Calculated properties

Ag6ZnSi (space group P-6m2) | r2SCAN, at 300 K with vibrations | vibrationally corrected r²SCAN volume at 300 K: 16.93 Å³/atom
Li3P (space group Fm-3m) | r2SCAN+rVV10, at 300 K with vibrations | vibrationally corrected r²SCAN volume at 300 K: 13.51 Å³/atom [experimental value: Li3P (P63/mmc): volume 14.63 Å³/atom (167 K, diffraction)]